spinel FeRh2S4: theory against experiment

Lattice constant a
- calculated, DFT-r2SCAN: 9.601 Å
- expt.: 9.902 Å (experimental value quoted from ICSD 174045)
- expt.: 9.8 Å (spinel, impure sample)